First-principles data

trigonal ordered In₀.₇₅Ga₀.₂₅Se₀.₅S₀.₅ (P3m1, trigonal), +1.5% biaxial strain in the (0001) plane by MACE-MPA-0+D3(BJ) (machine-learned potential) → mean atomic volume 28 Å³/atom
monoclinic ordered Hg₀.₇₅Zn₀.₂₅S₀.₇₅Se₀.₂₅ (Pm, monoclinic) by Stillinger-Weber (force field) → mean atomic volume 25 Å³/atom
Au8S (F-43m), at 6 GPa by PBEsol → N(E) within ~0.2 eV of E_F 0.135 states/eV per atom
monoclinic lutetium tantalum oxide (LuTaO₄) (P2₁, monoclinic) by SCAN → calculated bandgap 3.6 eV
rhombohedral ordered In₀.₄Al₀.₆P₀.₆As₀.₄ (R3m, rhombohedral), +1.6% biaxial strain in the (0001) plane by SCAN (remark: doubtful) → effective mass of electrons 0.36 m_0
trigonal WReS₃Se (P3m1, trigonal) by PBE+D3(BJ) → mean atomic volume 18 Å³/atom
wurtzite AlSb, +1.5% biaxial strain in the (0001) plane by LDA → mean atomic volume 29 Å³/atom; vs experiment: unstrained AlSb (F-43m): volume = 28.86 Å³/atom (diffraction)
hexagonal vanadium lead sulfide (VPbS₂) (P6₃/mmc, hexagonal) by PBEsol → N(E) within ~0.2 eV of E_F 0.350 states/eV per atom
In2GaAlN4 (Pm) by GFN1-xTB (tight binding) → mean atomic volume 15 Å³/atom
tetragonal TiZr₂SiO₈ (I4̄, tetragonal) by PBEsol → mean atomic volume 10 Å³/atom
rhombohedral magnesium aluminum hafnium oxide (MgAl₂HfO₆) (R32, rhombohedral) by PBE → ρ_calc 6.093 g/cc, nearest-neighbor distance averaged over all atoms 1.921 Å, a 5.140 Å, c-axis lattice parameter 12.60 Å, ⟨d⟩ from the Hf site to its 3 NNs 2.000 Å
tetragonal potassium scandium zirconium oxide (KScZr₂O₆) (P4/mmm, tetragonal) by r2SCAN → effective mass of electrons 0.94 m_0